| compound | space group | system | lab value | theory | remark | result |
|---|---|---|---|---|---|---|
| Ge₂Sb₂STe₄ | Cm | - | - | PET-OMAD-S (machine-learned potential) | - | average volume per atom 28.8 Å³ per atom |
| CdPbAs2 | P-4m2 | at 2 GPa | - | DFT (PBE) | - | ΔV/V -4.205 % |
| PtGe | P213 | - | - | PET-OMat-S (machine-learned potential) | without LO-TO splitting | highest Γ-point phonon frequency 171 1/cm |
| Ti2S3Se | - | sheet | - | RPBE | - | VBM depth below vacuum 6.28 eV |
| ordered W₀.₅Mo₀.₅Se₂ | - | 2D sheet, in-plane strain: +4%, biaxial | - | GFN1-xTB (tight binding) | - | elastic strain energy 32.11 meV per atom; average in-plane stress (tensile positive) 3.759 N/m |
| ZrO₂ (zirconium oxide) | P4₂/nmc | at 6 GPa | ZrO2 (P42/nmc) at ambient pressure: volume = 11.16 Å³/atom (diffraction) | PET-OMAD-S (machine-learned potential) | - | average volume per atom 10.7 Å³ per atom |
| NiSi (nickel monosilicide) | Pmmn | +0.75% equibiaxial strain in (001) | - | DFT (PBE) | - | longest Ni–X distance (X = first-shell neighbor) 2.691 Å; (001) out-of-plane strain -0.418 % |
| magnesium zinc oxide (MgZn₂O₃) | P3̄m1 | - | - | DFT (PBE) | - | calculated density 5.635 g cm⁻³; mean nearest-neighbour (NN) spacing 2.144 Å |
| IrPtSi2 | P21/m | -2.4% biaxial strain in the (001) plane | - | DFT (PBE) | - | average volume per atom 14.5 Å³ per atom |
| RbOs2O6 | Fd-3m | +3% biaxial strain in the (001) plane | unstrained RbOs2O6 (Fd-3m): volume = 14.37 Å³/atom (300 K, diffraction) | PET-OMat-S (machine-learned potential) | - | average volume per atom 15.5 Å³ per atom |
| GaAlBN3 | P3m1 | at 1.5 GPa | - | DFT-LDA | - | computed smallest direct gap 3.290 eV |
| GaBP₂ | R3m | -4.5% equibiaxial strain in (0001) | - | DFT (PBEsol) | - | lowest Γ-point phonon frequency excluding acoustic modes (imaginary reported as negative) 114.9 1/cm |